r²SCAN+rVV10 gives CoGe$_3$La [No. 107] an E$_{form}$ of -0.60 eV/atom.

r²SCAN predicts that the (212) facet of BNi$_5$Si [No. 125] (spin polarization neglected) has a work function of 4.87 eV.

r²SCAN predicts that the (11$\bar{2}$6) facet of CaCu$_3$Se$_3$ [No. 148] has a surface energy per unit area of 0.41 J/m^2.

HSE06+D3 predicts that O$_{32}$Pb$_7$SrTi$_{12}$ [No. 8] has a calculated bandgap of 2.91 eV.

r²SCAN gives HfO$_8$Sr$_6$ [No. 225] a shear modulus of 59 GPa and an elastic modulus (E) of 147 GPa.

G0W0 with spin-orbit coupling predicts that Ag$_2$GeHgS$_2$Se$_2$ [No. 5] has a calculated bandgap of 1.05 eV.

r²SCAN+rVV10 predicts that Ni$_3$S$_8$ [No. 148] has a calculated bandgap of 0.00 eV.

HSE06, as a correction to r²SCAN+rVV10 predicts that the (110) facet of Cd$_2$CuGaTe$_4$ [No. 121] has an E$_{vac}$ − E$_{VBM}$ (HSE06) of 5.41 eV and an EA (HSE06, most stable surface) of 3.90 eV.

r²SCAN+rVV10 gives Hf$_3$MnS$_8$ [No. 166] a V/N of 21.9 Å3/atom.

r²SCAN predicts that Zn35FeO36 [P3m1] has a calculated bandgap of 0.00 eV.

r²SCAN+rVV10 gives In$_2$O$_6$SnZn [No. 146] a bulk modulus of 172 GPa.

G₀W₀@r²SCAN (with r²SCAN's spin-orbit coupling added) gives Ge$_4$Se$_6$Si [No. 9] a calculated lowest direct energy gap at the G0W0 level including spin–orbit interaction of 1.92 eV and a calculated energy of the minimum direct gap above E$_g$ in G₀W₀ with SO coupling of 0.14 eV.

r²SCAN gives GaGe$_3$Ni$_2$ [No. 20] an E$_{form}$ of -0.18 eV/atom.

r²SCAN+rVV10 predicts that K2Mo2O7 [P-1] has a total magnetic moment per atom of 0.00 Bohr magnetons per atom.

HSE gives MgTe$_4$Zn$_3$ [No. 121] a calculated bandgap of 2.35 eV. In the lab, MgTe4Zn3 (alloy, F-43m) shows a band gap of 2.4 eV (UV-vis-NIR transmittance).

HSE gives CaLu2O4 [Pnma] a calculated smallest direct band-gap energy E$_g$,dir of 5.35 eV.

r²SCAN gives BaCN2 [I4/mcm] a bulk modulus of 63 GPa. Measurements on it find a bulk modulus of 69 GPa (tetragonal, powder, 300 K, high-pressure synchrotron X-ray diffraction in diamond anvil cell).

r²SCAN+rVV10 gives Cd$_3$HgTe$_4$ [No. 215] a total magnetic moment per atom of 0.00 Bohr magnetons per atom.

r²SCAN gives CsCl-type CoGa a signed spin polarisation of the current (majority +, minority −) of 0.00 %, a lowest plasma frequency ω$_p$ along any direction of 4.61 eV, a largest principal plasma frequency of 4.61 eV, a bulk resistivity times mean free path, ρ$_{0λ}$ of 13.4 10⁻¹⁶ Ω m², a best-axis ρλ product of 13.4 10⁻¹⁶ Ω m² and a ρλ along the worst axis of 13.4 10⁻¹⁶ Ω m².

r²SCAN+rVV10 gives Ca2AgO2Cl2 [I4/mmm] a V/N of 17.4 Å3/atom.

a Pourbaix diagram (r²SCAN, with tabulated energies of ions and oxides) predicts that Ni$_7$PdSi$_8$ [No. 2] (pH: 7) has a Pourbaix decomposition energy at pH 7 and 0 V of 1.58 eV/atom, a fraction of atoms, not counting oxygen and hydrogen, that pass into solution or the gas phase at pH 7 and a potential of 0 V of 50 % and a volume of oxygen-bearing solid decomposition products relative to the original volume at 0 V and pH 7 of 0.0.

r²SCAN+U+rVV10 gives FeO$_3$Ti [No. 2] a calculated bandgap of 1.95 eV.

r²SCAN gives Li$_9$Nb$_{14}$S$_{28}$ [No. 2] a shear modulus of 47 GPa and an elastic modulus (E) of 115 GPa.

r²SCAN predicts that Cu$_3$Si [No. 194] has a V/N of 11.7 Å3/atom.

r²SCAN+rVV10 predicts that NASICON-type Nb$_2$O$_{12}$P$_3$ has a V/N of 14.2 Å3/atom. Measurements on it find a volume of 14.21 Å³/atom (diffraction).

r²SCAN predicts that InPdSr [No. 62] has a bulk modulus of 58 GPa.

r²SCAN+rVV10 gives CuIn2PS2 [I-4m2] a V/N of 22.4 Å3/atom.

r²SCAN+rVV10 gives AsCdP [No. 33] a total magnetic moment per atom of 0.00 Bohr magnetons per atom.

HSE predicts that C$_2$Sm$_2$Te [No. 15] (remark: 4f moments left out) has a total magnetic moment per atom of 0.00 Bohr magnetons per atom.

r²SCAN gives the (100) surface of Gd2Tl3Sn3 [Pmmm] a surface energy per unit area of 0.64 J/m^2.

r²SCAN+U gives interstitial Mg in CaNiVO(PO4)2 [Pnma] a Mg binding energy (one added atom) of 2.07 eV, a single-Mg insertion potential of 1.04 V, a change in cell volume induced by one extra magnesium atom of 21.7 Å³ and a total magnetic moment of the cell with one extra Mg atom relative to the pristine cell of 0.00 μ_B.

r²SCAN+D4 gives 1T-HfTe2 [P-3m1] a sliding barrier ΔE$_{slide}$ of 2.29 meV/Å^2 and an interlayer sliding barrier (at the harder gap if there are two) of 2.29 meV/Å^2.